{"formula": "C2H6Zn", "sg": "P21/c", "xc": "r²SCAN+rVV10", "calculated lowest direct bandgap [eV]": 4.813}
{"formula": "Cr3Re4 intermetallic", "sg": "I4/mmm, no. 139", "xc": "PET-OMat-S (machine-learned potential)", "elastic stiffness constant C44 [GPa]": 118.0, "νH": 0.348, "polycrystalline longitudinal sound velocity [km s⁻¹]": 5.253, "vt (polycrystal) [km s⁻¹]": 2.538, "Debye temperature from elastic constants [K]": 356.0}
{"formula": "AlB2-type vanadium diboride", "xc": "LAK", "average volume per atom [A^3/atom]": 8, "observed": "volume 7.82 Å³/atom (diffraction)"}
{"formula": "tin nickel sulfide SnNi3S4", "sg": "P-43m, no. 215", "xc": "vdW-DF-C09", "lowest q = 0 optical phonon frequency ν_opt (minus sign if imaginary) [1/cm]": 71.15}
{"formula": "MnCo3", "sg": "R-3m", "xc": "r²SCAN", "average volume per atom [A^3/atom]": 12}
{"formula": "Sr2PtAl", "sg": "R3m", "xc": "r²SCAN", "volumetric mass density [g/cm^3]": 4.840, "mean distance to the closest neighbouring atom [Å]": 2.910, "lattice constant a [Å]": 4.342, "c-axis length [Å]": 25.05, "mean distance between the platinum site and the 3 closest atoms [Å]": 2.507}
{"formula": "MoTi2C", "sg": "Cmcm", "xc": "PET-OMat-S (machine-learned potential)", "lowest q = 0 optical phonon frequency ν_opt (minus sign if imaginary) [1/cm]": 98.14}
{"formula": "Mo3TaS5Te3", "sg": "Pm, no. 6", "xc": "r²SCAN+D3(BJ)", "average volume per atom [A^3/atom]": 21}
{"formula": "Sn2MnO2Cl2", "sg": "C2/m, no. 12", "case": "magnetic ordering: UUD", "xc": "LDA", "magnetization M [μB per atom]": 0.2}
{"formula": "YNiIn", "sg": "P-62m", "case": "+1% biaxial strain in the (10-10) plane", "xc": "WC", "near-Fermi-level density of states (DOS, window half-width ≈ 0.2 eV) [states/eV per atom]": 0.823}
{"formula": "Ru3Co2 intermetallic", "sg": "I4/mmm, no. 139", "case": "ε = +2.4% along [001], all other strain components zero", "xc": "LDA", "energy difference ΔE with respect to the unstrained lattice [meV per atom]": 9.527, "uniaxial stress (tension positive) [GPa]": 10.40}
{"formula": "B2Al3N3P2", "sg": "R3m, no. 160", "xc": "PBEsol", "average volume per atom [A^3/atom]": 11}
{"formula": "Hg3SSe2", "sg": "P3m1, no. 156", "case": "with the lattice vectors of Cd3SSe2", "xc": "HSE12", "calculated E_gap [eV]": 0.2}
{"formula": "hafnium rhodium indium silicide HfRh4In2Si", "sg": "P4/mmm, no. 123", "xc": "MACE-MPA-0 (machine-learned potential)", "remark": "without LO-TO splitting", "highest-frequency Γ mode without LO–TO splitting [1/cm]": 231}
{"formula": "magnesium lanthanum molybdenum oxide MgLa2MoO6", "sg": "R-3, no. 148", "xc": "MS-B86bl", "near-Fermi-level density of states (DOS, window half-width ≈ 0.2 eV) [states/eV per atom]": 0.446, "spin polarization around the Fermi energy [%]": 100, "largest atomic spin magnetic moment [Bohr magnetons]": 1.573}
{"formula": "ZnGaAlSe3Te", "sg": "P1", "xc": "SevenNet-l3i5 (machine-learned potential)", "B0 [GPa]": 35}